DFT results

C15 LaRu<sub>2</sub> by r2SCAN+rVV10 -> heat of formation -0.09 eV per atom
double perovskite AgTlCs2Br6 by r2SCAN -> unit-cell edge length a 11.155 angstrom; vs observed: a = 11.08 Å
dolomite (CaMg(CO<sub>3</sub>)<sub>2</sub>) by r2SCAN+rVV10 -> unit-cell edge length a 4.800 angstrom, cell parameter along the c axis 15.807 angstrom; vs observed: a = 4.842, c = 15.95 Å (dolomite)
orthorhombic Ca<sub>2</sub>Ge, on the r2SCAN structure by an optimally tuned hybrid with spin-orbit coupling -> computed E<sub>g</sub> (direct) 0.71 eV
pyrite-type OsSe<sub>2</sub> by HSE06+D3 -> average volume per atom 16.9 Å^3/atom; vs observed: volume 17.52 Å³/atom (diffraction)
CdCl2-type NiI<sub>2</sub> by OFR2 -> average volume per atom 29.2 Å^3/atom
orthorhombic PdSe<sub>2</sub> by RPBE (remark: it relaxed far from the starting structure) -> heat of formation -0.27 eV per atom
Zn<sub>2</sub>SiO<sub>4</sub> [R-3, rhombohedral] by revPBE+D3 -> unit-cell edge length a 14.037 angstrom, cell parameter along the c axis 9.368 angstrom; vs observed: a = 13.94, c = 9.309 Å (willemite (phenacite type), 298 K, X-ray diffraction)